Computed values

When orthorhombic TiNbGe₂Si₂ [#22] is calculated with PET-OMat-S (machine-learned potential), the E_f is -0.44 eV atom⁻¹.
When monoclinic CaAs₄ [#14] is calculated with r²SCAN, the E_f is -0.53 eV atom⁻¹.
When rhombohedral LaNi₁₂B₆ [#166] is calculated with r²SCAN, the E_f is -0.40 eV atom⁻¹.
When monoclinic ZrPtNi₃Pd [#8] (ordering with Cm symmetry, 42% of pairs unlike) is calculated with PET-OMat-S (machine-learned potential), the E_f is -0.47 eV atom⁻¹.
We ran PET-MAD-S 1.6 (machine-learned potential) on tetragonal Cd₂AuGaSe₄ [#121] and found that its E_f is -0.57 eV atom⁻¹.
We ran DFT-LDA on FeNiAl2 [P4/mmm] (remark: doubtful: it includes the strain energy of another functional's geometry) and found that its E_f is -0.58 eV atom⁻¹. In experiments on AlFe0.5Ni0.5 (alloy, Pm-3m), the formation enthalpy is -89 kJ/mol (high-temperature direct synthesis calorimetry).
When orthorhombic SnH₃Br [#31] is calculated with vdW-DF-C09 (remark: doubtful: it includes the strain energy of another functional's geometry), the E_f is -0.13 eV atom⁻¹.
We ran r²SCAN on trigonal ScTlSe₂O₈ [#164] and found that its E_f is -1.46 eV atom⁻¹.
We ran DFT-LDA on tetragonal Hf₅Fe₄Ga [#123] and found that its E_f is -0.40 eV atom⁻¹.
We ran GGA-PBEsol on Sr2P2O2Se3 [C2/m] and found that its E_f is -1.51 eV atom⁻¹.
When hexagonal Zr₃PtPdNiAl₃ [#189] is calculated with r²SCAN, the E_f is -0.89 eV atom⁻¹.
We ran PET-MAD-S 1.6 (machine-learned potential) on Sn3Ge5Se8 [Cm] (Cm order with 25% unlike pairs) (remark: doubtful: it includes the strain energy of another functional's geometry) and found that its E_f is -0.27 eV atom⁻¹.
We ran GGA-PBEsol on RuRhP [F-43m] and found that its E_f is -0.55 eV atom⁻¹.
We ran MACE-MPA-0 (machine-learned potential) on trigonal Pb₃SrTa₂O₉ [#164] and found that its E_f is -2.33 eV atom⁻¹.
When InBi2Te4 [Pbam] is calculated with r²SCAN (remark: doubtful: it relaxed to a cell whose proportions differ from the given one's by over 8%), the E_f is -0.20 eV atom⁻¹.
When triclinic Hg₂Ge₂PAs₃ [#1] is calculated with mBEEF (remark: doubtful: it includes the strain energy of another functional's geometry), the E_f is -0.01 eV atom⁻¹.
When Mn4GaGe3 [R3] is calculated with MACE-MPA-0 (machine-learned potential), the E_f is -0.15 eV atom⁻¹.
We ran GGA-PBEsol on orthorhombic Rb₂MnF₄ [#69] and found that its E_f is -2.54 eV atom⁻¹.
When trigonal Zr₂TiS₆ [#163] is calculated with rev-vdW-DF2, the E_f is -1.61 eV atom⁻¹.
When trigonal PbNi₂F₆ [#162] is calculated with r²SCAN, the E_f is -2.36 eV atom⁻¹.
When TaAu2 [P6/mmm] is calculated with HSE, the E_f is -0.03 eV atom⁻¹.
When Sr3Y2Cu2O5Se2 [I4/mmm] is calculated with GGA-PBEsol, the E_f is -2.37 eV atom⁻¹.
When orthorhombic SrCaIr₂In₈ [#25] is calculated with optB88-vdW (remark: doubtful: it includes the strain energy of another functional's geometry), the E_f is -0.34 eV atom⁻¹.
When rhombohedral Zn₃InGaSe₆ [#146] is calculated with SevenNet-0 (machine-learned potential), the E_f is -0.64 eV atom⁻¹.
When HfZr3O8 [C222] is calculated with GGA-PBEsol, the E_f is -3.55 eV atom⁻¹.
When In2TeS [Ima2] is calculated with GGA-PBEsol, the E_f is -0.32 eV atom⁻¹.
When VMo3B4 [P-1] is calculated with r²SCAN, the E_f is -0.60 eV atom⁻¹.
We ran rev-vdW-DF2 on monoclinic SiTe₂ [#14] and found that its E_f is 0.00 eV atom⁻¹.
We ran AM05 on hexagonal V₂GaSi [#194] and found that its E_f is -0.03 eV atom⁻¹.
We ran PET-MAD-S 1.6 (machine-learned potential) on monoclinic Fr₃CuAg₂P₂ [#12] and found that its E_f is -0.33 eV atom⁻¹.
When TiCo5Al4 [P4/mmm] is calculated with DFT-LDA (remark: doubtful: it includes the strain energy of another functional's geometry), the E_f is -0.65 eV atom⁻¹.
When orthorhombic TiP₄ [#65] is calculated with r²SCAN+D3(BJ), the E_f is -0.41 eV atom⁻¹.